First-principles data

formula & symmetry & case & theory & remark & result & observed \\
\hline
cubic inverse perovskite Sr$_{3}$SiO & - & - & vdW-DF-C09 & - & lowest q = 0 optical phonon frequency ν$_{opt}$ (minus sign if imaginary) 73.27 cm-1 & - \\
Mg$_{3}$ZnPb$_{2}$S$_{4}$Se$_{2}$ & P1, No. 1 & -1.5% biaxial strain in the (001) plane & r²SCAN & - & calculated minimum direct band gap 2.274 eV & - \\
C$_{17}$H$_{10}$N$_{5}$O$_{8}$Se$_{4}$ & P$\bar{1}$, No. 2 & - & r2SCAN+D3(BJ) & doubtful & hole conductivity effective mass (directional harmonic mean) 2.383 mₑ & - \\
PdSnSe$_{4}$ & C2/m, No. 12 & started as P-1 & rev-vdW-DF2 & - & bulk modulus 42 GPa & - \\
Ba$_{2}$IrPtO$_{6}$ & Fm$\bar{3}$m, No. 225 & - & PBEsol+SOC & - & density of states within about 0.2 eV of the Fermi energy 0.657 states/eV per atom & - \\
tetraphosphorus nonasulfide (P$_{4}$S$_{9}$) & P2$_{1}$/c, No. 14 & +1% uniaxial strain along [100] & r2SCAN+D3(BJ) & - & cell length a 8.616 Å; unit cell dimension b 12.55 Å; lattice constant c 13.12 Å; density 2.108 g/cc; mean nearest-neighbor separation 2.015 Å; minimum first-shell coordination distance d$_{min}$ of S 1.911 Å & P4S9 (P21/c): b = 12.637, c = 13.166 Å (X-ray diffraction, on the paper's own axes); unstrained P4S9 (phase not stated): density 2.08 g/cm³ \\
BaAgGa$_{2}$ & Cmcm, No. 63 & - & PET-OMAD-S (machine-learned potential) & - & polycrystalline shear modulus in the Voigt-Reuss-Hill approximation 13.60 GPa; VRH Young's modulus 36.88 GPa; Hill-averaged Poisson ratio 0.356; polycrystalline longitudinal elastic wave velocity v$_{l}$ 3.027 km/s; polycrystalline transverse sound velocity 1.432 km/s; elastic-constant Debye temperature T$_{D}$ 166.1 K & - \\
NbRh & Pmma, No. 51 & - & LDA & - & density of states within about 0.4 eV of the Fermi energy 0.910 states/eV per atom & - \\
tetragonal indium(II) telluride & I4/mcm, No. 140 & +2.4% uniaxial strain along [001], other dimensions held & HSE06 & - & calculated E$_{g}$ 0.39 eV & unstrained InTe (I4/mcm): band gap 0.22 eV (polycrystal, optical absorption) \\
MnRuRhGa & R3m, No. 160 & - & PBEsol & - & density 10.40 g/cc; mean nearest-neighbor separation 2.564 Å; cell length a 4.203 Å; lattice constant c 10.29 Å; mean distance d$_{avg}$ of the 8 nearest atoms from the Rh site 2.574 Å & - \\
Mg$_{3}$Hg$_{3}$Se$_{4}$Te$_{2}$ & P3m1, No. 156 & at 2 GPa & SG4 & - & calculated E$_{g}$ 0.00 eV & - \\
Sr6AgPt & P-3 & - & r²SCAN & - & calculated E$_{g}$ 0.00 eV & - \\
BaRhSi & P2$_{1}$3, No. 198 & -1% biaxial strain in the (110) plane & rMS-RPBEl & - & density of states within about 0.4 eV of the Fermi energy 0.683 states/eV per atom & - \\
SrAuIn & Pnma, No. 62 & - & HSE06 & - & density of states within about 0.4 eV of the Fermi energy 0.387 states/eV per atom & - \\
SrCu$_{2}$O$_{2}$ & I4$_{1}$/amd, No. 141 & +0.5% biaxial strain in the (110) plane & PET-OMAD-S (machine-learned potential) & - & volume per atom 14.3 Å³ per atom & - \\
Mo$_{3}$Cr$_{2}$ & P4/mmm, No. 123 & +1.2% uniaxial strain along [001] & LAK & - & density of states within about 0.2 eV of the Fermi energy 0.512 states/eV per atom & - \\